| crystal | space group | experimental value | functional | V/N [Å^3/atom] |
|---|---|---|---|---|
| monoclinic NaBa2Cu3S5 | C2/m | volume 21.35 Å³/atom (293 K, diffraction) | optB86b-vdW | 21.0 |
| monoclinic Na2CdSnS4 | C2 | - | r2SCANh | 26.6 |
| low-temperature GeS2 | Fdd2 | volume 24.82 Å³/atom (diffraction) | PET-OMat (a learned potential that was trained on PBE), at its own relaxed structure and not DFT's | 29.5 |
| bismuthinite (Bi2S3) | - | volume 24.91 Å³/atom (diffraction) | PET-MAD (a learned potential that was trained on r2SCAN), at its own relaxed structure and not DFT's | 26.1 |
| cubic CdIn2S4 | Fd-3m | volume 22.48 Å³/atom (diffraction) | HSEsol | 22.5 |
| CaAl4O7 | C2/c | volume 12.42 Å³/atom (295 K, diffraction) | PBE0 | 12.4 |
| NaIn(TeO3)2 | Pbca | volume 14.96 Å³/atom (298 K, diffraction) | SCAN | 14.9 |
| tetragonal Cs5P5Se12 | P-4 | volume 33.46 Å³/atom (292 K, diffraction) | optB86b-vdW | 32.6 |
| BaSn2S5 | Pccn | volume 25.21 Å³/atom (293 K, diffraction) | vdW-DF3-opt2 | 25.2 |
| chalcopyrite LiGaTe2 | - | - | SCAN | 29.9 |
| alpha-CdSO4 | - | volume 12.12 Å³/atom (diffraction) | optB88-vdW | 12.4 |
| rhombohedral LuCo3 | R-3m | - | r2SCAN+rVV10 | 13.8 |
| Nd2Te3 | Pnma | volume 31.72 Å³/atom (153 K, diffraction) | r2SCAN+D3 | 32.4 |
| hexagonal Hf5Sn3 | P6_3/mcm | volume 21.79 Å³/atom (diffraction) | revPBE+D3 | 21.3 |
| orthorhombic Ba2TiGe2O8 | Cmm2 | volume 15.61 Å³/atom (diffraction) | PBE0 | 15.9 |
| rhombohedral Zn2In2S5 | R3m | volume 22.00 Å³/atom (diffraction) | MS2 | 22.0 |
| orthorhombic Cs3Cu2I5 | Pnma | volume 42.57 Å³/atom (diffraction) | PBEsol | 40.9 |
| C15 ScIr2 | Fd-3m | volume 16.53 Å³/atom (diffraction) | HSEsol | 16.1 |
| orthorhombic GdPt | Pnma | volume 22.25 Å³/atom (diffraction) | vdW-DF2 | 25.1 |
| KEuPSe4 | P21/m | volume 29.30 Å³/atom (173 K, diffraction) | vdW-DF2 | 31.8 |
| MnP-type IrSi | Pnma | volume 13.99 Å³/atom (diffraction) | LDA | 13.8 |
| Mg2Si | Fm-3m | volume 21.22 Å³/atom (diffraction) | vdW-DF2 | 21.9 |
| monoclinic LiYbW2O8 | P2/c | volume 11.82 Å³/atom (diffraction) | PBEsol | 11.9 |
| monoclinic NaSb | P2_1/c | volume 29.80 Å³/atom (diffraction) | PBE0 | 29.8 |